Computed values

Q: What does DFT (r2SCAN) give for rock salt BaTe?
A: The cell volume per atom is 44.0 Å3/atom.
In experiments on it, the volume is 42.62 Å³/atom (diffraction).

Q: What does DFT (r2SCAN) give for KHCl2 (I4/mcm)?
A: The ρ_calc is 1.965 g/cm3, the average nearest-neighbor distance is 1.981 angstrom, the a-axis lattice constant is 6.919 angstrom, the lattice constant c is 7.838 angstrom and the mean radius of the first coordination shell around the chlorine site is 1.556 angstrom.